DFT results

Pt12Mg3Ge in P4/mmm, neutral antisite Ge on the Pt sublattice (site 2 of 5), calculated in a cell of 32 atoms by optPBE-vdW -> electronic density of states near the Fermi level (within about 0.4 eV) 0.651 states/eV per atom
SnRh8 in I4/mmm by PET-OMat-S (machine-learned potential) -> formation enthalpy -0.07 eV atom⁻¹
BiHf4AsP2 in P-6m2 by HISS -> electronic density of states near the Fermi level (within about 0.2 eV) 0.176 states/eV per atom
SnMo3S4Se4 in P3m1 by HSEsol -> electronic density of states near the Fermi level (within about 0.4 eV) 0.100 states/eV per atom
GaAl3Fe12 in Imm2 by PET-OMat-S (machine-learned potential) -> vt (polycrystal) 2.632 km/s, Debye temperature (elastic) 382.0 K
Rh5RuY6 in Cmmm, neutral antisite Y on the Rh sublattice (site 1 of 3), 36-atom supercell, elemental reference states by optB88-vdW (remark: doubtful: it includes the strain energy of another functional's geometry) -> formation energy E_f 3.12 eV
CaYIr in F-43m by PET-MAD-S 1.6+D3(BJ) (machine-learned potential) -> B0 68 GPa
GaIn5N6 in Cm by DFT (r2SCAN) -> lattice constant a 12.81 Å, length of lattice vector b 3.481 Å, lattice parameter c 8.260 Å, lattice angle β of the conventional cell 104.8 deg
Hf4SbAsP2 in P-6m2, (11-20) facet, slab thickness = 3.7 Å by hybrid DFT (HSE06) -> computed Eg 0.00 eV
Ga2Co3Fe in P4/mmm by PET-OMat-S (machine-learned potential) -> volume 11.9 Å³ per atom
AgSr2Ge2 in C2/m, neutral C in an interstitial position, calculated in a cell of 30 atoms by DFT-PBEsol -> electronic density of states near the Fermi level (within about 0.4 eV) 0.359 states/eV per atom
V2Ga2O7 in C2/m, (110) facet, slab thickness = 4.9 Å by DFT-PBEsol -> WF 4.50 eV
Mg3CaBa2 in P4/mmm by DFT (LDA) -> electronic density of states near the Fermi level (within about 0.4 eV) 0.843 states/eV per atom
TlLi2AsSe2S2 in Fmm2 by MS-PBEl (remark: doubtful: it relaxed to a cell whose proportions differ from the given one's by over 8%) -> formation enthalpy -0.63 eV atom⁻¹
NbSi4C5 in P3m1, neutral Si monovacancy (site 4 of 4), 70-atom supercell, elemental reference states by MACE-MPA-0 (machine-learned potential) -> formation energy E_f 6.33 eV
Ag6SnSb in P4/mmm, In substituting for Sn, 1 in 4 by DFT (r2SCAN) (remark: doubtful) -> substitutional energy -0.26 eV
Pd2Pt9Ru in P4/mmm, Au replacing Pt (site 1 of 4), 1 of 18 replaced by TM (remark: doubtful: it includes the strain energy of another functional's geometry) -> substitutional energy 0.63 eV
SnBr2 in P-3m1, sheet, 2 layers by MS2 -> computed Eg 2.28 eV [observed: bulk SnBr2 (Pnma): band gap 3.4 eV (powder, 300 K, diffuse reflectance)]
Y5BSe4 in I4/m, neutral Y monovacancy (next to 2 B and 4 Se), calculated in a cell of 40 atoms by DFT-PBEsol -> electronic density of states near the Fermi level (within about 0.4 eV) 0.311 states/eV per atom
IrGaAl4 in I41/amd by r²SCAN+rVV10+SOC (remark: doubtful: it includes the strain energy of another functional's geometry) -> formation enthalpy -0.46 eV atom⁻¹
PtCo7 in Fm-3m by DFT (r2SCAN) -> volume 11.6 Å³ per atom
Zn5SeTe4 in Cm, (010) facet, slab thickness = 6.4 Å by DFT (r2SCAN) -> surface energy γ 0.35 J/m²
orthorhombic copper germanium selenide by r²SCAN+D3(BJ) -> electronic density of states near the Fermi level (within about 0.2 eV) 0.128 states/eV per atom
AlRhRuNb in P4mm by hybrid DFT (HSE06) (remark: doubtful: it includes the strain energy of another functional's geometry) -> formation enthalpy -0.81 eV atom⁻¹
WTiSi4 in C2/m by DFT (r2SCAN) -> electronic density of states near the Fermi level (within about 0.4 eV) 0.394 states/eV per atom
HfZr3Ta2N6 in Cm by hybrid DFT (HSE06) -> electronic density of states near the Fermi level (within about 0.4 eV) 0.275 states/eV per atom
Sn3Pt7 in C2/m by DFT-PBEsol -> volume 16.6 Å³ per atom
Cu2Sr3O5 in Immm, F replacing O (site 2 of 3), 1 of 25 replaced by DFT (r2SCAN) -> substitutional energy -1.79 eV
GaNb5Sb2 in C2/c, neutral antisite Sb on the Ga sublattice, calculated in a cell of 32 atoms by DFT (r2SCAN) -> electronic density of states near the Fermi level (within about 0.4 eV) 0.546 states/eV per atom
W3NbTa2C6 in Cm, Mo replacing W (site 2 of 3), 1 of 6 replaced by DFT (LDA) (remark: doubtful: it includes the strain energy of another functional's geometry) -> substitutional energy 0.00 eV
2H-CuYO2 in P63/mmc, In replacing Cu, 1 of 8 replaced by hybrid DFT (HSE06) (remark: doubtful: it includes the strain energy of another functional's geometry) -> substitutional energy 1.09 eV
AlSiO3 in P-31m by DFT-PBEsol -> Debye temperature (elastic) 793.7 K